First-principles data

With GGA-PBEsol, we obtain for ordered In₀.₅Ga₁.₅O₃ (Cm, #8) (remark: doubtful) a hole effective mass (harmonic mean over directions) of 1.520 m_0.

When LiCl (Fm-3m) is measured, the highest zone-centre phonon is 201 cm⁻¹ (film, far-infrared transmission). Calculations on lithium chloride (LiCl) (Fm-3m, #225) (fixed LiBr cell) with GGA-PBEsol (remark: without LO-TO splitting) yield a top zone-centre optical mode of 33 1/cm.

With HSE, we obtain for a sheet of ZrSnSe4 (+1.5% biaxial strain in its plane) a valence band maximum below the vacuum level of 6.55 eV.

Calculations on ordered Sn₀.₅Si₀.₅O₂ (Pmma, #51) with r²SCAN yield a cell length a of 5.534 angstrom, a cell parameter along the b axis of 5.711 angstrom, a lattice parameter c of 8.389 angstrom, a ρ of 2.640 g cm⁻³ and a mean nearest-neighbor separation of 1.705 angstrom.

With GGA-PBE, we obtain for Al₂Ga₂BP₅ (R3m, #160) (-1.5% axial strain in the [11-20] direction) a hole effective mass (harmonic mean over directions) of 0.285 m_0, a strain energy per atom of 1.807 meV atom⁻¹ and a uniaxial stress σ (positive in tension) of -2.016 GPa.

With MACE-MPA-0 (machine-learned potential), we obtain for Sn₂Au₃Co₃ (Amm2, #38) an atomic volume of 17.2 Å3/atom.

Calculations on perovskite-type Rh₃GdB ([001] axis strained by -3.6%, remaining dimensions unchanged) with GGA-PBEsol yield a density of states within about 0.2 eV of the Fermi energy of 0.658 states/eV per atom, a spin polarization near the Fermi level of 0.14 %, a largest on-site spin moment of 6.802 Bohr magnetons, a strain energy per atom of 23.92 meV atom⁻¹ and a uniaxial stress σ (positive in tension) of -15.36 GPa.

Calculations on VMoW₂S₈ (Pmm2, #25) (-1% axial strain in the [001] direction) with GFN1-xTB (tight binding) yield a calculated band gap E_g of 0.00 eV.

With r²SCAN, we obtain for SrBiSbO6 (P312) an atomic volume of 15.3 Å3/atom.

With GGA-PBEsol, we obtain for Si₂GeO₆ (C2, #5) (under biaxial strain of +1.2% in the (001) plane) (remark: doubtful) a hole effective mass (harmonic mean over directions) of 3.225 m_0.

Calculations on CdPbSSe (P3m1) (on the lattice of CdHgSSe) with GGA-PBE (remark: without LO-TO splitting) yield a top zone-centre optical mode of 305 1/cm.

With GGA-PBEsol, we obtain for GeSiO4 (C2) an electron band mass of 0.59 m_0.

In experiments on unstrained AlPO4 (phase not stated), the optical gap is 8.1 eV. Calculations on berlinite aluminum orthophosphate (shear strain of +6.75% between the [0001] and [11-20] directions) with revPBE yield a calculated band gap E_g of 5.62 eV.

Calculations on TiTa (Cmmm) (-2.4% uniaxial strain along [100]) with GGA-PBE yield an atomic volume of 17.6 Å3/atom.

Calculations on AsScSeTe2 (R3m) with PBE+D3(BJ) yield a bulk modulus of 52 GPa.

With GGA-PBE, we obtain for Zn2As2O7 (C2/m) a cell length a of 6.813 angstrom, a cell parameter along the b axis of 8.598 angstrom, a lattice parameter c of 4.886 angstrom, a ρ of 4.720 g cm⁻³, a mean nearest-neighbor separation of 1.780 angstrom and a β (conventional cell) of 105.2 deg.

With GGA-PBEsol, we obtain for ordered CuTe₀.₅Se₀.₅ (P3m1, #156) an atomic volume of 20.9 Å3/atom.

With GGA-PBEsol, we obtain for Co₃Rh (Cmmm, #65) (under biaxial strain of +1.6% in the (010) plane) a net magnetic moment μ of 1.44 Bohr magnetons per atom.

Calculations on a nanosheet of FeCa₂O₃Cl (biaxial in-plane strain ε = -1%) with GGA-PBE yield a density of states within about 0.2 eV of the Fermi energy of 0.395 states/eV per atom, a spin polarization near the Fermi level of -73.29 %, a largest on-site spin moment of 3.405 Bohr magnetons and a mean in-plane 2D stress (positive = tensile) of -2.866 N/m.

Calculations on tellurium (Te) (Pm-3m, #221) (relaxed from Pmma) with DFT-LDA (remark: doubtful: it includes the strain energy of another functional's geometry) yield a total energy with respect to the Pm-3m structure of -0.21 meV atom⁻¹.

With GGA-PBEsol, we obtain for zinc-blende Si₀.₅Ge₀.₅ (+1% axial strain in the [111] direction) a hole effective mass (harmonic mean over directions) of 0.143 m_0, a strain energy per atom of 1.070 meV atom⁻¹ and a uniaxial stress σ (positive in tension) of 1.592 GPa.

Calculations on WVS2Se2 (P3m1) (+2% biaxial strain in the (0001) plane) with PBE+D3(BJ) yield a (0001) out-of-plane strain of -0.727 %.

With GGA-PBE, we obtain for ordered Ge₁.₅Si₁.₅N₄ (Cc, #9) (+2% (100) biaxial strain, out-of-plane dimension fixed) (remark: doubtful) a hole effective mass (harmonic mean over directions) of 1.582 m_0.

Calculations on ordered Mg₀.₅Cd₀.₂₅Zn₀.₂₅O (P3m1, #156) (external pressure of 6 GPa) with DFT-LDA (remark: doubtful) yield a total (electronic + ionic) dielectric constant of 7.4.